Calculated properties

| formula | space group | system | experiment | theory | result |
|---|---|---|---|---|---|
| Ti5VAu2 | P-4m2 | neutral V vacancy, 32-atom cell, from the pure elements | - | r²SCAN | defect formation enthalpy ΔH_f 2.37 eV |
| Pt12InSn3 | P4/mmm | Ni substituting for Pt (site 1 of 5), 1 in 24 | - | r²SCAN | cell parameter a 4.013 angstrom; c 16.03 angstrom; doped-site bond distance d_avg, averaged over the 12 nearest neighbours 2.806 angstrom; atomic volume change ΔΩ/Ω_0 -0.747 % |
| NbRhPtPd | I-4m2 | neutral Rh-on-Nb antisite, 32-atom cell | - | mTASK | mean density of states in a window of roughly ±0.4 eV centred on E_F 0.663 states/eV per atom |
| tetragonal SrMgHfPt2 | I-4m2 | (1 0 0) face, d_slab = 4.3 Å | - | r²SCAN+SOC | E_vac − E_F 3.05 eV |
| monoclinic Hf2In | P21/m | - | - | MACE-MPA-0 (machine-learned potential) | volume per atom 21.8 Å^3/atom |
| tetragonal PdAuAgCu | P4mm | - | - | r²SCAN | E_form -0.10 eV atom⁻¹ |
| tetragonal Au2In3Sn | P-4m2 | neutral V_In (site 3 of 3), 24 atoms/cell | - | r²SCAN | mean radial displacement of the defect's first coordination shell (positive outward) 0.038 angstrom; largest displacement magnitude among host-lattice atoms 0.160 angstrom |
| orthorhombic LaPtAl | Pnma | - | - | GGA-PBEsol | E_form -1.03 eV atom⁻¹ |
| trigonal Ru6Pt | P-3m1 | - | - | PET-OMAD-S (machine-learned potential) | B_0 311 GPa |
| tetragonal ZrAg2In | P4mm | (1 1 0) face, d_slab = 6.8 Å | - | MS-PBEl | mean density of states in a window of roughly ±0.2 eV centred on E_F 0.628 states/eV per atom |
| Cu2GaAlS4 | Fmm2 | - | - | GGA-PBEsol | median optical excitation energy 5.369 eV |
| WCo8 | I4/mmm | (001) surface, 3.5 Å film | - | GGA-PBEsol | mean density of states in a window of roughly ±0.2 eV centred on E_F 1.496 states/eV per atom; degree of spin polarisation around E_F -50.69 %; largest local spin magnetic moment μ_spin 1.420 μB |
| monoclinic CaLa2CSn | P2/m | Si_Sn, substituted fraction x = 1/6 | - | r²SCAN+SOC | mean density of states in a window of roughly ±0.4 eV centred on E_F 0.288 states/eV per atom |
| PbSnS2 | C2/m | (010) surface, 6.2 Å film | - | r²SCAN | mean NN distance 2.584 angstrom; slab thickness between the outermost nuclei 4.909 angstrom; minimum interatomic distance 2.478 angstrom |
| Hf2Zr2NbN5 | C2 | - | - | r²SCAN | mean density of states in a window of roughly ±0.4 eV centred on E_F 0.345 states/eV per atom |
| monoclinic SrGa4O7 | C2/c | - | a = 13.462, b = 9.22, c = 5.708 Å (powder XRD, on the paper's own axes) | r²SCAN | cell parameter a 13.49 angstrom; unit-cell parameter b 9.215 angstrom; c 5.712 angstrom; lattice angle β of the conventional cell 105.8 ° |